Computed values

monoclinic Pt$_{3}$PdGe$_{2}$Si$_{2}$ [Pm, #6] by PET-OMat-S (machine-learned potential) (remark: without LO-TO splitting) => highest optical phonon frequency at Γ 370 1/cm
tetragonal ordered In$_{0.5}$Al$_{0.5}$N [P4/mmm, #123] by GW (G0W0@PBE) => calculated lowest direct bandgap 3.150 eV [expt.: In0.5Al0.5N (alloy, wurtzite, P63mc): optical gap = 2.56 eV (film, sputtered on sapphire, degenerate n-type 10^20-10^21 cm-3, Burstein-Moss shifted)]
beta-NaFeO2-type magnesium silicon nitride, (010) in-plane biaxial strain of +2.4% by DFT (PBEsol) => strain energy per atom 10.83 meV/atom, mean in-plane stress σ$_{∥}$ (positive = tensile) 6.822 GPa
hcp Tc [P63/mmc], at 5 GPa by DFT (PBEsol) => DOS within ~0.2 eV of E$_{F}$ 0.985 states/eV per atom, mean carrier speed at the Fermi energy 5.459 10⁵ m/s, melting temperature 2596 K [expt.: Tc (hcp, P63/mmc) at ambient pressure: melting point = 2140 °C]
rhombohedral KRbGe$_{2}$O$_{3}$ [R$\bar{3}$m, #166], fixed KRbSn$_{2}$O$_{3}$ cell by HSE06@PBE => calculated lowest direct bandgap 1.964 eV
NbCu2 [P6422] by DFT (PBE) => mean atomic volume 14.3 A^3/atom
Sr2HfSnO6 [P4/mmm] by SevenNet-l3i5 (machine-learned potential) => mean atomic volume 14.0 A^3/atom
trigonal EuAl$_{2}$Si$_{2}$ [P$\bar{3}$m1, #164] by DFT (PBE) => mean atomic volume 21.3 A^3/atom [expt.: volume = 21.98 Å³/atom (293 K, diffraction)]
WSSe, two-dimensional structure, isotropic in-plane strain of -1.5% by MACE-MPA-0 (machine-learned potential) => strain energy per atom 6.220 meV/atom, average in-plane stress (tensile positive) -2.250 N/m
monoclinic ordered InSe$_{0.5}$S$_{0.5}$ [Pm, #6], Pm ordering, 50% unlike pairs by PBE+D3(BJ) => calculated electronic band gap 0.49 eV
Sc3LaO6 [R3], on the lattice of Sc3InO6 by DFT (PBEsol) => calculated lowest direct bandgap 4.361 eV
cubic indium(III) fluoride (InF$_{3}$) [Pm$\bar{3}$m, #221], fixed ScF$_{3}$ cell by HSE06 hybrid DFT => calculated lowest direct bandgap 7.513 eV [expt.: unstrained InF3 (R-3c): band gap = 8.2 eV]
ZrSe2 [P21/c] by r2SCAN meta-GGA => calculated electronic band gap 0.48 eV [expt.: ZrSe2 (P-3m1): band gap = 1.18 eV]
CsCl-type RuSi [Pm-3m], -1% uniaxial strain along [110] by DFT (PBE) => density 8.493 g cm⁻³, avg. NN distance r$_{NN}$ 2.527 Å, distance from silicon to the closest atom in its first coordination shell 2.527 Å, distance from silicon to the furthest atom in its first coordination sphere 2.555 Å, mean ε$_{trans}$ 0.382 % [expt.: unstrained RuSi (β, B2, Pm-3m): density = 8.5 g/cm³]
tungsten telluride (WTe$_{2}$), two-dimensional structure by r2SCAN meta-GGA (remark: without LO-TO splitting) => highest optical phonon frequency at Γ 246 1/cm
Cu2TlS2 [I4/mmm] by r2SCAN meta-GGA => density 6.834 g cm⁻³, avg. NN distance r$_{NN}$ 2.535 Å, lattice constant a 3.761 Å, c lattice constant 13.59 Å, mean distance between the sulfur site and the 4 closest atoms 2.335 Å [expt.: a = 3.777, c = 13.379 Å (diffraction)]